Simulation summary

Compound  Space group  Case  Theory  Remark  Result  experimental value
Cd2PdPtH8  C2/m  -  HSE12+SOC  -  mean density of states in a window of roughly ±0.4 eV centred on E_F 0.041 states/eV per atom  -
tetragonal lithium thiophosphate  I-42m  -  r2SCAN+D3(BJ)  -  ε_s 6.4  -
orthorhombic ordered Mg0.5Zn0.5Te  Pmn21  -  PBEsol  -  frequency of the highest optical mode at Γ in the computed cell 266.5 1/cm  -
trigonal HfSn2C3  P3m1  -  rev-vdW-DF2  -  electron band mass 0.54 m_e  -
wurtzite boron phosphide  -  under uniaxial strain of +1.6% in the [0001] direction, other dimensions fixed  CAM-B3LYP  -  calculated E_g 4.73 eV  unstrained BP (zinc blende, F-43m): band gap 2.0 eV
tetragonal AuCu2Zn  P4/mmm  -  optB88-vdW  -  mean density of states in a window of roughly ±0.2 eV centred on E_F 0.290 states/eV per atom; average Fermi velocity 10.72 10⁵ m/s  -
Tl2AlH5  P4/mmm  -  HSE06  -  ΔH_f 0.16 eV/atom  -
orthorhombic Cs2Ni3Se4  Fmmm  -  HSE06  -  calculated minimum direct energy gap 2.337 eV  -
monoclinic K3NaSe4O10  Pm  cell parameters taken from K3NaS4O10  SG4  -  ε_∞ (isotropic average) 3.149; directionally averaged long-wavelength refractive index 1.774  -
triclinic Ag2Cd2In2TeSe5  P1  -  PET-OMat-S (machine-learned potential)  -  bulk elastic modulus 42 GPa  -
hexagonal BaAuIn  P-6m2  cell parameters taken from BaPdIn  r²SCAN  -  mean density of states in a window of roughly ±0.2 eV centred on E_F 0.660 states/eV per atom; average Fermi velocity 5.548 10⁵ m/s; intraband plasma frequency ω_p (isotropic average) 4.683 eV; basal-plane Drude plasma energy ħω_p 4.854 eV; bare c-axis plasma frequency ω_p,c 4.319 eV; direction-averaged ρλ 15.56 10⁻¹⁶ Ω m²  -
rhombohedral SrZn2TeO6  R-3  -  r²SCAN  -  volumetric mass density 5.330 g/cm³; mean NN distance 2.009 Å; lattice parameter along the a axis 5.272 Å; cell length c 17.16 Å; average of the 6 shortest interatomic distances from the Zn site 2.153 Å  -
InAl3P2Sb2  Cm  -  BEEF-vdW  -  hole effective mass (harmonic mean over directions) 0.193 m_e  -
ScZnIn2  P4/mmm  -  AM05  -  mean density of states in a window of roughly ±0.2 eV centred on E_F 0.329 states/eV per atom; average Fermi velocity 7.727 10⁵ m/s  -
monoclinic NbNiPt  C2/c  (001) in-plane biaxial strain of +3%  r²SCAN  -  V/N 15.0 Å3/atom  -
tetragonal TiTa2Ru  I4/mmm  -  r²SCAN  -  mean density of states in a window of roughly ±0.2 eV centred on E_F 0.618 states/eV per atom  -
tetragonal Ag4Sc  I4/m  -  HSE06  -  mean density of states in a window of roughly ±0.2 eV centred on E_F 0.290 states/eV per atom  -
tetragonal beryllium oxide  P42/mnm  -2% uniaxial deformation along [110]  HSE06  -  calculated minimum direct energy gap 9.263 eV; energy relative to the unstrained structure 3.244 meV per atom; uniaxial tensile stress (negative in compression) -7.331 GPa  unstrained BeO (wurtzite, P63mc): band gap 10.6 eV
tetragonal TaRu3Al2  P4/mmm  -  HISS  -  lowest Γ-point phonon frequency excluding acoustic modes (imaginary reported as negative) 99.32 1/cm  -
monoclinic Sn2PbGeSe2Te2  Pm  -  r²SCAN  -  hole effective mass (harmonic mean over directions) 0.377 m_e  -
orthorhombic PtIrGe2  Pmc21  -  HSE06  -  calculated E_g 0.00 eV  -
SrCd3C4N8  R-3m  -  PBEsol  -  ε_∞ (isotropic average) 4.253; lattice thermal conductivity κ_⊥ (normal to c) at 300 K 3.021 W/mK; directionally averaged long-wavelength refractive index 2.062; Δn (n_e − n_o) 0.652  -
B3PAsSb  P3m1  -  r²SCAN  -  lattice parameter along the a axis 3.442 Å; cell length c 8.459 Å; volumetric mass density 4.976 g/cm³; mean NN distance 2.048 Å; shortest bond length from P to its first coordination sphere 1.927 Å; longest P bond length in the first coordination shell 2.080 Å  -
BeCd2ZnS4  R3m  -  LDA  -  hole effective mass (harmonic mean over directions) 0.404 m_e  -
rutile GeO2  P42/mnm  -  SOGGA  without LO-TO splitting  top zone-centre optical mode 822 1/cm  highest zone-centre phonon 870 cm⁻¹ (rutile, single crystal, B2g, Raman)
tetragonal Na2GaAlO4  I-4  -  PBEsol  -  directionally averaged long-wavelength refractive index 1.701; Δn (n_e − n_o) 0.028  -
Co3InN  Pm-3m  -  PBEsol+SOC  -  magnetic moment per atom 0.53 μ_B/atom  -
orthorhombic Na2CuAs  Cmcm  -  optB88-vdW  -  ΔH_f -0.43 eV/atom  -
tetragonal gallium niobate  I-4  -  LDA  -  V/N 24.9 Å3/atom  GaNbO4 (C2): volume 12.59 Å³/atom (diffraction)
rhombohedral Pb5SSeTe3  R3m  -  PET-MAD-S 1.6 (machine-learned potential)  -  bulk elastic modulus 43 GPa  -
Au2In2SeS3  Cm  -  r²SCAN  -  V/N 26.9 Å3/atom  -
orthorhombic HfZrTa2N2  Imma  -  optB86b-vdW  doubtful: it includes the strain energy of another functional's geometry  ΔH_f -1.28 eV/atom  -